Calculated properties

[PBEsol, quasi-harmonic to first order] Mg(ClO4)2 (anhydrous magnesium perchlorate) (P2_1/c, #14): average linear thermal expansion coefficient at 300 K (PBEsol) = 26.8 ppm/K, thermodynamic Gruneisen parameter γth from PBEsol at T = 300 K = 1.00, αV BT (300 K, PBEsol) = 2.02 MPa/K
[PBEsol, quasi-harmonic to first order] calcite lutetium orthoborate: average linear thermal expansion coefficient at 300 K (PBEsol) = 3.6 ppm/K, PBEsol mean coefficient of linear thermal expansion (CLTE) between 300 and 1000 K = 4.7 ppm/K, thermodynamic Gruneisen parameter γth from PBEsol at T = 300 K = 0.64, a-axis thermal expansion coefficient at 300 K (PBEsol) = -0.2 ppm/K, axial thermal expansivity in the b direction at 300 K from DFT-PBEsol = -0.2 ppm/K, CTE ∥ c at 300 K (PBEsol) = 11.2 ppm/K [lab value: linear thermal expansion coefficient = 11.69 10⁻⁶/K (along c, 293 K, high-temperature powder XRD), linear thermal expansion coefficient = -0.33 10⁻⁶/K (in the basal plane, 293 K, high-temperature powder XRD)]